Formula	Space group	System	Theory	Remark	Result	measured
gaseous RuCl(CO)⁻	-	anion of: carbonylchlororuthenium	ωB97M-V//ωB97X-D3(BJ)	-	spin degeneracy of the electronic ground state 3	-
hydroxylated (-111) surface of monoclinic HfO2 with 2.3 terminal and 2.3 bridging OH groups per nm²	-	surface Hf atom (bonded to 6 O, and to Ru of the adsorbate; 1.9 Å below the adsorbate-free surface's top heavy atom) beside the adsorbed product of the step O-H* + RuCp2 → O-Ru(C5H5)* + CpH, surface coverage 0.76 nm⁻²	r²SCAN ΔSCF on r²SCAN+rVV10 geometries	its lab check passed, but had no case like this; the product may have lower forms; less sure for a transition metal in a compound	ΔEB(Hf 4f7/2) relative to the substrate line -0.33 eV; Hf 4f7/2 BE shift from the substrate line (initial-state part only) -0.23 eV; screening component of the substrate-referenced hafnium 4f7/2 binding-energy shift -0.10 eV	-
Ru(0001), with a quarter layer of O in hcp hollows (2×2)	-	C atom (bonded to 3 H and Si; one of 2 alike) of intact adsorbed SiMe2(NMe2)2, coverage 0.99 per nm²	PBEsol ΔSCF on r²SCAN+rVV10 geometries	not checked against measurements; the hole is probably overscreened in this small cell; a charge-transfer final state, so the main line may lie higher	chemical shift of the carbon 1s binding energy relative to C with 3 H and one Si as neighbours in bis(dimethylamino)dimethylsilane vapour, with the surface's pre-adsorption work function added 0.62 eV	-
H-terminated Ge(100)-(2×1) (one H per dimer atom)	-	C atom (in C3H9Si; bonded to 3 H and Si; one of 3 alike) of the adsorbed product of the step Ge-H* + SiMe3(NMe2) → Ge-SiMe3* + HNMe2, surface coverage 0.78 nm⁻²	r²SCAN+rVV10	the product may have lower forms	C-H bond distance 1.09 Å; C-Si bond distance 1.87 Å; z − z(top heavy atom of the adsorbate-free surface) 3.4 Å	-
diamond cubic silicon	-	point defect Bi_Si, charge-state-specific ground-state geometry	HSE06	-	(+/0) defect level above the top of the valence band 1.12 eV; pressure derivative of the (+1/0) level position above the valence-band maximum -13 meV/GPa; shift per unit pressure of the (+1/0) trap depth measured from the conduction band edge, EC − ET -5 meV/GPa	Si (Fd-3m): defect level below the conduction band = 0.07098 eV (for Bi, donor, optical ionisation energy)
low-density a-InGaZnO4 containing one V_O, ρ = 5.53 g cm⁻³	-	168-atom cell, configuration 8	r²SCAN + transition-state theory	a learned potential made the glass; not checked against measurements	log₁₀(D / cm² s⁻¹) in charge state +2 at 100 °C -18.6; log₁₀(D / cm² s⁻¹) in charge state +2 at 200 °C -15.1; log₁₀(D / cm² s⁻¹) in charge state +2 at 300 °C -12.8; log₁₀(D / cm² s⁻¹) in charge state +2 at 400 °C -11.2	-
the gas-phase reaction Hf(OMe)3(OiPr) → Hf(OMe)3 + OiPr	-	-	r²SCAN-D4//PBE0-D3(BJ)	not checked against measurements	bond dissociation enthalpy, ΔH_298 468.4 kJ mol⁻¹	-
a-Al2O3 with an OH site density of 7.2 sites/nm²	-	bis(cyclopentadienyl)dihydridomolybdenum adsorbed on a full inhibitor layer of (dimethylamino)trimethylsilane (bound by SiMe3(NMe2) + H* → SiC3H9* + C2H7N; 2.7 per nm²), 1.11 nm² surface unit cell	transition-state theory on rev-vdW-DF2//r²SCAN+rVV10	not checked against measurements; one patch of a glass that a learned potential made; the slab has a lower form; with estimated vibrations	Ea(molecular desorption, 250 °C) in the Arrhenius rate law 0.48 eV; log10(k_des/s⁻¹) for molecular desorption at 150 °C 11.3; log10(k_des/s⁻¹) for molecular desorption at 250 °C 12.5	-
Co at the Σ9 (111)/(-1-15)[1-10] asymmetric tilt grain boundary in fcc Cu	-	1.0 solute atoms per nm²	PBEsol	the same calculation in r2SCAN missed its lab check; a lower structure may exist; the solute's site lies off the boundary plane	E_seg at the most stable site (reference: most stable site in bulk Cu, negative = bound) 0.06 eV	-
interstitial H in amorphous In-Ga oxide (In:Ga = 3:1)	-	180-atom sample no. 2	r2SCAN	a learned potential made the glass; not checked against measurements; the RPA puts such levels lower in energy; the trap may ionise in a larger cell	EC − ε(+1/-1) with each charge state at its lowest-energy site -1.09 eV	-
bare Cu(111) versus amorphous SiO2 with 4.1 OH per nm²	-	initial uptake of isopropoxodimethylaluminium after the inhibitor bis(dimethylamino)dimethylsilane (100 Pa; a layer with a one-molecule gap in each cell wherever it stays), precursor at 10 Pa	transition-state theory on rev-vdW-DF2//r²SCAN+rVV10 (no better than guessing on published processes)	this method missed its lab check on sticking probabilities; first steps on ideal surfaces, not a film's selectivity; one patch of a glass that a learned potential made; the limits are for a further step that takes 1 s or no time; the reference surface relaxed to a lower form; the slab has a lower form; this approach missed its lab check on selectivity; uptake on Cu(111) may be too high; uptake on SiO2 may be too high	lower bound on log10(r_uptake on Cu(111) / r_uptake on SiO2) at 250 °C -0.4; upper limit of log10 of the uptake rate on Cu(111) over that on SiO2 at 250 °C 0.8	-
the aqueous cleavage of the Zn-O bond of Zn(OH)(H2O)2-OIn(OH)2(H2O) (a cluster model of an oxide of In, Ga, Zn or Sn, such as IGZO or ITO) by OH⁻	-	3 further explicit waters, etchant at 1 mol/L, hydrolysis	LC-ωPBE-D3(BJ)/SMD//B3LYP-D4	this method missed its lab check; the metal has fewer neighbors than in many solids, so may react far more easily than its film; the metal may hold too few waters; ωB97M-V's barriers on metals are below measured ones; forms with a further bridge, which can be much lower, were left out	ΔG‡ at 25 °C (maximum rise in G from the reactants or any prior minimum) 48.7 kJ mol⁻¹; base-10 logarithm of the per-bond Eyring rate in s⁻¹ at 25 °C and an etchant concentration of 1 mol L⁻¹ 4.3	-
W(110) (clean surface)	-	inhibitor layer of trichloro(propyl)silane (bound by Si(nPr)Cl3 → SiC3H7* + 3 Cl*), 1.48 nm² surface unit cell	RPBE//r²SCAN+rVV10	r2SCAN+rVV10 missed its lab check on layers' densities and losses	saturation density of molecules, until sites are exhausted or further molecules bind over 0.9 eV more weakly than the first 1.3 molecules per nm²	-
amorphous SiO2	-	reaction Si-O + HBr → Si-Br + H-O of one molecule with one Si-O bond, at one 1.63 Å bond picked for a low transition state, with the attacked Si bonded to 4 O, and the leaving O to 2 Si at an angle of 122° to the bond	rev-vdW-DF2 on r²SCAN+rVV10 geometries	not checked against measurements; a learned potential made the glass	pre-reactive complex energy relative to the separated reactants (free molecule and empty glass) -0.50 eV	-
gas-phase reaction Zr(NH2)3(NMe2) → Zr(NH2)2(NMe2) + NH2	-	-	a collision-limit estimate on r²SCAN-D4//PBE0-D3(BJ)	not checked against measurements	log₁₀ of the upper-bound high-pressure-limit rate coefficient in s⁻¹ at 200 °C -25.2; log₁₀ of the upper-bound high-pressure-limit rate coefficient in s⁻¹ at 300 °C -17.7; log₁₀ of the upper-bound high-pressure-limit rate coefficient in s⁻¹ at 400 °C -12.5	-
amorphous Ga2O3	-	O atom (bonded to 3 Ga; to 4 Ga without the defect; 2.47 Å from the defect) at interstitial H (charge -1; as H on metal; nearest metals Ga at 1.7 Å, Ga at 1.8 Å, Ga at 2.6 Å, Ga at 3.2 Å and Ga at 3.4 Å)	LAK on r²SCAN geometries	such values missed their lab check; a learned potential made the glass; usually not the lowest form at this charge	¹⁷O quadrupole coupling C_Q (eQV_zz/h) 4.05 MHz	-
CH3CH2CH2 adsorbed on the Si-terminated HfSi(210) surface (b < c < a)	-	-	RPBE//rev-vdW-DF2	the same calculation in rev-vdW-DF2 missed its lab check	formation energy relative to CH4(g) and H2(g) 2.69 eV	-
one F atom replacing one O atom in amorphous In-Ga-Zn oxide (In:Ga:Zn atomic ratio 3:1:2)	-	O site, d(In–O) = 2.03, 2.05, 2.08 Å in the defect-free cell	HISS	a learned potential made the glass; not checked against measurements; one site in one model	(+/-) defect level below the bottom of the conduction band -0.70 eV	-
gas-phase reaction Mo(NtBu)2H(NMe2) → Mo(NtBu)2 + HNMe2	-	-	ωB97M-V//PBE0-D3(BJ)	not checked against measurements; a ground state's spin is unsure	reaction enthalpy ΔHr at T = 298 K 268.2 kJ mol⁻¹; ΔrG (298 K, 1 bar) 214 kJ mol⁻¹; ΔrG (500 K, 1 bar) 176 kJ mol⁻¹; ΔrG (700 K, 1 bar) 138 kJ mol⁻¹	-
H:InP(001)-2×2	-	reaction Zn(C2H5)2(g) + H* → ZnC2H5* + C2H6(g) (exchange with a surface group; the molecule's C atom bonds to the surface group's H atom, and the rest of the molecule stays on the surface) at a surface P atom, 1 H/dimer, cell area 1.39 nm²	RPBE//r²SCAN+rVV10	not checked against measurements	Ea from the adsorbed state 0.85 eV; transition-state energy relative to the separated reactants 1.17 eV; energy barrier of the reverse surface reaction, from adsorbed products 2.01 eV; overall energy barrier including desorption (largest rise from any state to a later one) 1.17 eV	-
the gas-phase reaction In(OEt)3 + NH3 → In(NH2)(OEt)2 + EtOH	-	-	r²SCAN-D4//PBE0-D3(BJ)	not checked against measurements	reaction enthalpy ΔHr at T = 298 K 21.9 kJ mol⁻¹	-
γ-Cu5Zn8	-	-	rev-vdW-DF2	-	volume 13.2 A^3/atom	volume = 13.46 Å³/atom (diffraction)
aqueous cleavage of the Si-C bond of SiF-CH2 at a corner of the cage Si4(CH2)6, whose other corners bear H (a cluster model of SiC) by HF	-	extra explicit waters: 3, etchant: 1 M, mechanism: associative	r²SCAN-D4/SMD//B3LYP-D4	this method missed its lab check	ΔG of the reactant complex vs. separated reactants (25 °C) 28.1 kJ mol⁻¹; free energy ΔG of the reaction intermediate referenced to infinitely separated reactants (adduct, 25 °C) 125.9 kJ mol⁻¹; Gibbs free energy of TS2 (Si–C bond cleavage with 2 H transfers) relative to the separated reactants at 25 °C 160.9 kJ mol⁻¹; Gibbs free energy change from the separated reactants to the product complex at 25 °C -61.6 kJ mol⁻¹	-
niobium trialuminide (NbAl3)	#139	(102) facet, axes: 3.8 × 3.8 × 8.6 Å	r²SCAN+rVV10//rev-vdW-DF2	not checked against measurements	surface energy γ 2.58 J m⁻²	-
SiCl3F_ad → SiCl3_ad + F_ad on TiSi2(021) (C49 phase, Si termination, axes b > c > a)	-	-	r²SCAN+rVV10//rev-vdW-DF2	the same calculation in rev-vdW-DF2 missed its lab check; DFT didn't follow the whole path	forward barrier Ea,fwd, referenced to the adsorbed reactant 0.58 eV; apparent activation energy relative to the gas-phase reactant 0.23 eV	-
fluorine-modified β-Si3N4(10-10), obtained from the clean surface by replacing 0.8 N/nm² with 3 F apiece	-	surface unit cell of 1.32 nm²	RPBE//r²SCAN+rVV10	a rebuilt layer, which a real surface needn't reach	shift of the vacuum level from the unmodified surface, relative to the potential deep in the slab 0.19 eV	-
amorphous GeS2 network	-	reaction Ge-S + H2O → Ge-OH + H-S of one molecule with one Ge-S bond, TS for attack on Ge with 3 S ligands, at one bond of length 2.15 Å selected for a low transition state, leaving S attached to 2 Ge at 105° relative to the bond	r²SCAN+rVV10	a learned potential made the glass; the attacked bond doesn't fully break	ν_imag (rest of the glass frozen) 1091 1/cm; distance between the attacked Ge and the leaving S 2.31 Å; r(Ge_attacked–O_molecule) 1.84 Å; d(O_molecule–H_transferred) 1.40 Å; separation between the departing sulfur and the hydrogen being transferred 1.55 Å	-
Si–C acid hydrolysis by H3O⁺(aq) in SiC or SiCO modeled as a Si(OH)3-CH2CH2SiH3 cluster	-	3 extra explicit H2O, [etchant] = 1 M, dissociative mechanism	LC-ωPBE-D3(BJ)/SMD//B3LYP-D4	this method missed its lab check; no saddle was found, so a constrained structure stands in for it; probably too high, as the hydronium must stay beside the bond	Gibbs free energy ΔG at 25 °C of the second transition state, in which the Si–O bond forms and hydrogen is transferred, referenced to infinitely separated reactants 125.7 kJ mol⁻¹	-
4H-SiC	P63mc	Ti on Si's site next to a vacancy of Si, 4H polytype, charge -3, spin 1/2, on the hexagonal site of Si and the quasi-cubic site of Si, about C1 symmetry, nucleus: C with 3 Si at 1.80 to 1.82 Å, 3.37 Å from the atom with the most spin	PBEsol on HSE06 geometries	rough, as it's sensitive to the k-mesh	¹³C isotropic hyperfine parameter a_iso 19.8 MHz; ¹³C anisotropic hyperfine parameter b (A∥ = a + 2b) 10.0 MHz	-
gaseous Rh(OH)	-	name: hydroxorhodium	binary-encounter-Bethe (BEB) theory on Hartree-Fock orbitals with an ωB97M-V threshold	not checked against measurements; Hartree-Fock's electronic state may differ from DFT's	total electron-impact ionization cross section Q_ion(70 eV) 8.05 Å²; total electron-impact ionization cross section Q_ion(100 eV) 8.02 Å²; total electron-impact ionization cross section Q_ion(200 eV) 6.72 Å²; total electron-impact ionization cross section Q_ion(500 eV) 4.15 Å²; total electron-impact ionization cross section Q_ion(1000 eV) 2.57 Å²	-
wurtzite CoO(0001) with 5.7 bridging OH per nm² (a model of cobalt's native oxide)	-	reaction Ru(EtCp)2 → C14H17Ru* + H* (by C-H scission; Ru(EtCp)2 = bis(ethylcyclopentadienyl)ruthenium) at a full inhibitor layer of acetic acid (bound by AcOH + OH* → C2H3O2* + H2O; 5.7 per nm²), 1.40 nm² cell, gas at 10 Pa	transition-state theory on HSE06-D3(BJ)//r²SCAN+rVV10	not checked against measurements; a higher saddle may lie on the way; with estimated vibrations	activation energy of the reaction from the adsorbed state, from the local Arrhenius slope at 250 °C 2.79 eV; log10 of the forward rate constant from the adsorbed state (s⁻¹) at 250 °C -13.7; log10(k_rev/s⁻¹) at 250 °C 12.4; log10 of the one-way (forward) rate per site in s⁻¹ at 250 °C, with no reverse reaction -22.7	-
gas-phase dissociative ionization e⁻ + GeMe3(NMe2) → GeMe3⁺ + NMe2 + 2 e⁻	-	-	B2GP-PLYP-D3(BJ)//ωB97X-D3(BJ)	not checked against measurements	thermodynamic threshold energy at 0 K 9.54 eV	-